DFT results

S (space group Cmme), at 2 GPa by TM => computed energy band gap 1.04 eV; vs observed: S (native sulfur, Fddd) at ambient pressure: band gap = 2.6 eV (approximate)
Ti<sub>2</sub>CoH<sub>2</sub> (space group I4/mmm) by HSE06 => computed energy band gap 0.00 eV
BeHgZnS<sub>3</sub> (space group Imm2), +1.5% biaxial strain in the (100) plane, other dimensions held by LDA => computed energy band gap 0.97 eV
CdHg<sub>4</sub>Se<sub>2</sub>Te<sub>3</sub> (space group I-4m2) by LDA => computed energy band gap 0.00 eV
Li<sub>2</sub>ScAlO<sub>4</sub> (space group I-42m) by WC => computed energy band gap 4.82 eV
wurtzite ZnS, +1.5% shear strain between [0001] and [11-20] by DD-PBE0 => computed energy band gap 3.47 eV; vs observed: unstrained ZnS (2H, P63mc): band gap = 3.91 eV (2 K, gap at Gamma)
Sc<sub>3</sub>Ga (space group Pm-3m) by HSE06 => computed energy band gap 0.00 eV
Ac4Se3STe2 (space group Cm), -0.5% uniaxial strain along [010] by HSE06 => computed energy band gap 2.67 eV
ZnGe (space group Cmc2<sub>1</sub>) by optB88-vdW => computed energy band gap 0.00 eV
Sc8Si5C (space group I-4) by HSE12 => computed energy band gap 0.00 eV
MgTiO3 (space group Cmcm) by r²SCAN+D3(BJ) => computed energy band gap 2.40 eV; vs observed: MgTiO3 (geikielite, R-3): band gap = 3.7 eV
Ti<sub>2</sub>VC<sub>2</sub>Si (space group P3m1) by LDA => computed energy band gap 0.00 eV
SnSb2S2Te2 (space group R3m) by LDA => computed energy band gap 0.00 eV
TaVMn<sub>2</sub> (space group Cmmm) by r2SCAN => computed energy band gap 0.00 eV
Cs<sub>2</sub>Cd<sub>2</sub>SSe<sub>2</sub> (space group C2/m), +2% biaxial strain in the (100) plane by RS-DDH => computed energy band gap 2.85 eV
Tl3Ga3SeS2Te3 (space group P1) by OFR2 => computed energy band gap 0.36 eV
BaCaZn<sub>2</sub>In<sub>2</sub> (space group P-3m1) by HSE06 => computed energy band gap 0.00 eV
GaB<sub>2</sub>Sb<sub>3</sub> (space group P3m1) by rMS-RPBEl => computed energy band gap 0.00 eV
Hf2ZrSe6 (space group Cm) by GW (G₀W₀@r²SCAN) => computed energy band gap 1.22 eV
GaAl<sub>2</sub>N<sub>3</sub> (space group I-4m2), -1.5% uniaxial strain along [001] by HSE06 => computed energy band gap 4.56 eV; vs observed: GaAl2N3 (alloy, P63mc): band gap = 4.87 eV (film, optical transmittance and reflectance)
Ir<sub>3</sub>Mg (space group Cmmm) by mBEEF => computed energy band gap 0.00 eV
Sr2TlInBr5Cl (space group P1) by evGW0@r²SCAN => computed energy band gap 5.73 eV
Si<sub>3</sub>Ge (space group Fm-3m), on the lattice of Ga3Ge by HSE03 => computed energy band gap 0.00 eV
ZnHgSe2 (space group Cm), +2% uniaxial strain along [001] by r2SCAN => computed energy band gap 0.34 eV